Simulation summary

PBE0 run on ordered MgPbS0.5Se1.5 (space group P3m1, no. 156) finished: computed E_gap = 2.33 eV
LAK run on GaLa3O (space group P4/mmm, no. 123) finished: computed E_gap = 0.00 eV
HSE06 run on NiCoZrSi2 (space group I-4m2, no. 119), uniaxially strained by +1% along [001] finished: computed E_gap = 0.00 eV
DSH run on AgCNS (space group R3m, no. 160), +1.5% uniaxial deformation along [1-100], cell otherwise fixed finished: computed E_gap = 4.89 eV [experimental value: AgCNS (C2/c): band gap = 3.4 eV (powder, nanostructure, diffuse reflectance)]
HSE06 run on HfLiZn (space group P-6m2) finished: computed E_gap = 0.00 eV
HSE06 run on ZnNi6W (space group P4/mmm, no. 123), (001) plane strained biaxially by +2% finished: computed E_gap = 0.00 eV
HSE06 run on KTlRb2H4 (space group Cmmm, no. 65) finished: computed E_gap = 2.06 eV
HSE06 run on stannous iodide (SnI2) (space group P3m1, no. 156) finished: computed E_gap = 2.33 eV [experimental value: SnI2 (C2/m): band gap = 2.4 eV]
HSEsol+SOC run on PdTa2 (space group P4/nmm, no. 129), +1.5% shear, axes [001] and [100] finished: computed E_gap = 0.00 eV
B3PW91 run on AgCaSrSb (space group F-43m, no. 216) (remark: doubtful) finished: computed E_gap = 0.56 eV
r²SCAN+rVV10 run on RhPd2Ni3Ca6 (space group Immm, no. 71) finished: computed E_gap = 0.00 eV
PBEsol run on ikunolite (Bi4S3) (space group R-3m) finished: computed E_gap = 0.00 eV